Simulation summary

When trigonal Cd<sub>2</sub>SnSeTe<sub>2</sub> (space group P-3m1) is calculated with DFT (r2SCAN), the density is 6.785 g/cm³, the mean distance to the nearest neighbour is 2.991 Å, the lattice constant a is 4.280 Å, the lattice constant c is 10.46 Å and the mean distance from the Cd site to its 6 nearest neighbours is 2.977 Å.
When tetragonal Sn<sub>6</sub>Ni<sub>2</sub>Co (space group I4/mmm) (-2.4% biaxial strain in the (001) plane, other dimensions held) is calculated with CHGNet 0.3.0 (machine-learned potential), the energy relative to the unstrained cell is 15.38 meV/atom and the mean in-plane stress, positive in tension is -4.958 GPa.
We ran DFT (PBE) on rhombohedral SnPbTe<sub>2</sub> (space group R-3m) and found that its volume is 34.2 Å³/atom.
When monoclinic NbTaO<sub>5</sub> (space group P2<sub>1</sub>/m) is calculated with DFT (PBE) (remark: doubtful), the hole mass (harmonic mean over directions) is 2.405 m_e.
When InGa5Al2S8 (space group P3m1) is calculated with PET-OMAD-S+D3(BJ) (machine-learned potential), the volume is 20.8 Å³/atom.
Measurements on Au2Nb (P6/mmm) at ambient pressure find a volume of 16.69 Å³/atom (diffraction). When hexagonal Au<sub>2</sub>Nb (space group P6/mmm) (at 3 GPa) is calculated with LDA+U, the volume is 16.3 Å³/atom.
We ran DFT (LDA) on cubic AlCoMnTa (space group F-43m) and found that its density is 10.79 g/cm³, its mean distance to the nearest neighbour is 2.524 Å, its lattice constant a is 5.830 Å and its mean distance from the Co site to its 8 nearest neighbours is 2.524 Å.
When trigonal V<sub>3</sub>S<sub>4</sub>Se<sub>2</sub> (space group P-3m1) is calculated with LDA (VWN), the largest spin moment on one atom is 0.000 μB.
When monoclinic ordered Bi<sub>2</sub>Se<sub>1.5</sub>Te<sub>1.5</sub> (space group C2) is calculated with DFT (PBE) (remark: doubtful: it includes the strain energy of another functional's geometry), the energy of formation is -0.19 eV/atom.
When tetragonal AlSiGeTaO<sub>8</sub> (space group I-4m2) (+0.5% biaxial strain in the (001) plane) is calculated with DFT (r2SCAN) (remark: doubtful), the hole mass (harmonic mean over directions) is 1.441 m_e.
We ran DFT (PBE) on tetragonal GaCuFeCr (space group P4mm) (at 16 GPa) and found that its lattice constant a is 2.843 Å, its lattice constant c is 5.818 Å, its density is 8.516 g/cm³, its mean distance to the nearest neighbour is 2.447 Å, its shortest distance from Ga to its first shell of neighbours is 2.433 Å and its longest distance from Ga to its first shell of neighbours is 2.843 Å.
We ran PBE0@PBE on a sheet of InGaSe2 and found that its calculated smallest direct gap is 3.050 eV.
When tetragonal MoSiC<sub>2</sub> (space group P-4m2) is calculated with DFT (PBE), the volume is 11.8 Å³/atom.
We ran PBE+D3(BJ) on Mo4SSe5Te2 (space group P3m1) (P3m1 order with 4% unlike pairs) and found that its energy relative to the P3m1 order with 12% unlike pairs is 0.843 meV/atom.
Experiment gives HfO2 (amorphous) a band gap of 5.7 eV (electron energy loss spectroscopy). We ran DFT (r2SCAN) on HfO2 (space group C2/m) and found that its calculated band gap is 5.50 eV.
When Si3N4 (P63/m) is measured, the highest zone-centre phonon is 1045 cm⁻¹ (beta, ceramic, 300 K, micro-Raman). When β-silicon nitride is calculated with DFT (PBE) (remark: without LO-TO splitting), the top optical phonon is 1028 cm-1.
When hexagonal TaN (tantalum nitride) (space group P6<sub>3</sub>mc) is calculated with WC (remark: doubtful: it includes the strain energy of another functional's geometry), the energy relative to the P-62m structure is 451.7 meV/atom.
When trigonal SnSSe (space group P3m1) (P3m1 order with 40% unlike pairs) is calculated with PET-OMat-S+D3(BJ) (machine-learned potential), the energy of formation is -0.45 eV/atom.
When Pb2SbVO6 (space group Amm2) (-1% uniaxial strain along [010]) is calculated with MACE-MPA-0 (machine-learned potential), the volume is 13.5 Å³/atom.
When cubic AuO<sub>2</sub> (gold dioxide) (space group Fm-3m) is calculated with DFT (r2SCAN) (remark: doubtful: it includes the strain energy of another functional's geometry), the energy relative to the Cmcm structure is 280.1 meV/atom.
We ran vdW-DF on orthorhombic Ni<sub>3</sub>CoSi<sub>8</sub> (space group Cmmm) and found that its density of states within about 0.4 eV of the Fermi level is 0.214 states/eV per atom.
When SiGe (space group P3m1) (+2% biaxial strain in the (0001) plane) is calculated with GFN1-xTB (tight binding), the volume is 23.8 Å³/atom.
We ran optB86b-vdW on a two-dimensional (2D) nanosheet of VMoS<sub>4</sub> (+2% uniaxial strain in its plane, at right angles to a shortest lattice vector) and found that its density of states within about 0.2 eV of the Fermi level is 0.531 states/eV per atom, its energy relative to the unstrained cell is 3.778 meV/atom and its uniaxial stress, positive in tension is 2.133 N/m.
We ran DFT (LDA) on trigonal Zn<sub>2</sub>MgS<sub>3</sub> (space group P3m1) and found that its calculated band gap is 2.12 eV.